Computed values

At the r²SCAN+SOC level, Cu3Au-type VPt3 (-3% uniaxial deformation along [001]) shows a magnetic moment of 0.3 μB/atom. Measurements on unstrained VPt3 (Pm-3m) find a saturation moment per atom of 0.025 μB (4.2 K, high-field magnetization to 150 kOe).
At the r2SCAN level, the manganese tin sulfide MnSnS4 (No. 10) shows a magnetic moment of 0.5 μB/atom.
According to HSE06, the strontium manganese oxide Sr2MnO3 (No. 71) has a magnetic moment of 0.6 μB/atom.
According to LDA+U, the strontium lanthanum ruthenium oxide Sr2LaRu3O9 (No. 164) has a magnetic moment of 0.2 μB/atom.
According to PBEsol, NbNi2 intermetallic (No. 191) (keeping the MoNi2 lattice) has a magnetic moment of 0.0 μB/atom.
According to OFR2, the zinc nickel oxide Zn5NiO6 (No. 12) (+4.5% [100]/[010] shear strain) has a magnetic moment of 0.2 μB/atom.
At the BLYP level, the cadmium copper zinc oxide Cd3Cu2ZnO6 (No. 5) (remark: doubtful: the run may have ended in a false, metastable or unconverged electronic or spin state) shows a magnetic moment of 0.0 μB/atom.
At the HSE06 level, Fe3Pt3Sb2As (No. 174) (keeping the Fe3Ni3Sb2As lattice) shows a magnetic moment of 0.9 μB/atom.